Computed values

With PBEsol, we obtain for α-silicon nitride (-0.5% biaxial strain parallel to (10-10)) a static relative permittivity of 8.2. Measurements on unstrained Si3N4 (α, P31c) find a static permittivity of 7.68 (CVD, at 35 GHz, density 3.15 g/cm3).
With PBE, we obtain for BeZnS2 (space group P3m1) a static relative permittivity of 8.3.
Calculations on Hf3SiO8 (space group Cmmm, no. 65) with PBEsol yield a static relative permittivity of 34.5.
Calculations on WSSe (space group P-3m1, no. 164) (-1.5% biaxial strain parallel to (0001)) with PBE+D3(BJ) yield a static relative permittivity of 12.5.
With PBEsol, we obtain for lead zirconium titanium oxide (Pb3ZrTi2O9) (space group Pmm2, no. 25) a static relative permittivity of 108.6.
Calculations on magnesium zinc oxide (MgZnO2) (space group R3m, no. 160) with r²SCAN+D3(BJ)-ATM yield a static relative permittivity of 7.0.
Calculations on cesium sodium telluride (CsNaTe) (space group P4/nmm, no. 129) with PBEsol yield a static relative permittivity of 8.7.
With PBEsol, we obtain for vacancy-ordered double perovskite Rb2SnBr6 (space group Fm-3m) (-1.5% biaxial strain in the (110) plane) (remark: doubtful) a static relative permittivity of 8.7.
With LDA, we obtain for elpasolite CLYC (pressurized to 1.5 GPa) a static relative permittivity of 8.0.
With r2SCAN, we obtain for PbFCl-type BaFI (-2.25% strain applied along the [110] axis) (remark: doubtful: it relaxed to a cell whose proportions differ from the given one's by over 8%) a static relative permittivity of 8.8. As measured, unstrained BaFI (P4/nmm) has a static permittivity of 8.8.
Calculations on Ce2SnO6 (space group P-3m1) with PBEsol yield a static relative permittivity of 26.5.
Calculations on gallium aluminum nitride (GaAlN2) (space group P4/mmm, no. 123) (-3% strain applied along the [001] axis) with PBE yield a static relative permittivity of 40.8.
With PBE, we obtain for zinc-blende beryllium oxide (-1.6% biaxial strain parallel to (111)) a static relative permittivity of 7.0. In the lab, unstrained BeO (P63mc) shows a static permittivity of 6.4 (298 K, at 10 GHz).
With LDA, we obtain for rock-salt barium telluride a static relative permittivity of 12.7.
With LDA, we obtain for CuAu-ordered AlGaAs2 (-1% strain applied along the [001] axis) (remark: doubtful) a static relative permittivity of 13.3.
With PBE, we obtain for In3AlO6 (space group R3) a static relative permittivity of 13.8.
Calculations on NaHF2 (space group R-3m) with PBEsol yield a static relative permittivity of 4.5.
Calculations on indium aluminum nitride (InAlN2) (space group P3m1, no. 156) (-1.5% strain applied along the [0001] axis) with PBEsol (remark: doubtful) yield a static relative permittivity of 10.7.
Calculations on CsNbF6 (space group R-3) (-1% uniaxial strain along [0001]) with PBEsol yield a static relative permittivity of 6.6.
With PBEsol, we obtain for lutetium fluoride (space group P-3m1, no. 164) (+4.5% shear, axes [1-100] and [11-20]) a static relative permittivity of 11.0. Experimentally, unstrained LuF3 (Pnma) has a static permittivity of 16.11 (along c, 295 K, polarized infrared reflectance).
With r2SCAN, we obtain for alpha-calcium fluoride (+1% biaxial strain parallel to (111)) a static relative permittivity of 7.5. Experimentally, unstrained CaF2 (fluorite, Fm-3m) has a static permittivity of 6.92 (298 K).
With PBEsol, we obtain for Al4PAs3 (space group P-43m, no. 215) (uniaxial [001] strain of +2%, laterally clamped) (remark: doubtful) a static relative permittivity of 11.5.
With PBE, we obtain for YLuSe2F2 (space group R-3m) (+1.6% biaxial strain in the (0001) plane, other dimensions held) a static relative permittivity of 19.5.
With PBEsol, we obtain for alpha-PbO2-type titanium dioxide (+0.8% strain applied along the [001] axis) a static relative permittivity of 70.6. Measurements on unstrained TiO2 (rutile, P42/mnm) find a static permittivity of 173 (single crystal, along the principal crystal axis).
Calculations on double perovskite BYNO with PBE (remark: doubtful) yield a static relative permittivity of 80.0. Measurements on Ba2YNbO6 (Fm-3m) find a static permittivity of 33 (at 1 MHz).
Calculations on magnesium orthogermanate (space group Fd-3m, no. 227) with PBEsol yield a static relative permittivity of 8.4.
Calculations on potassium lanthanum telluride (KLaTe2) (space group R-3m, no. 166) with PBEsol yield a static relative permittivity of 13.0.
Calculations on hafnium titanium oxide (Hf3TiO8) (space group P-43m, no. 215) with PBE yield a static relative permittivity of 31.5.
With r²SCAN+D4, we obtain for wurtzite boron nitride a static relative permittivity of 6.8. In the lab, BN (phase not stated) shows a static permittivity of 7.1.
Calculations on MgTiO3 (space group R-3) (on the lattice of CdTiO3) with PBEsol yield a static relative permittivity of 29.4. As measured, unstrained MgTiO3 (R-3) has a static permittivity of 16.5 (ceramic, microwave frequency, sintered at 1350 C, slow cooled).
With PBE+D3(BJ), we obtain for LiAsNF (space group R3m, no. 160) a static relative permittivity of 9.7.
Calculations on berndtite (tin disulfide) (space group P-3m1, no. 164) (-2.4% biaxial strain parallel to (0001)) with PBE+D3(BJ) yield a static relative permittivity of 14.3. Experimentally, unstrained SnS2 (P-3m1) has a static permittivity of 6.2 (along c, infrared reflectivity).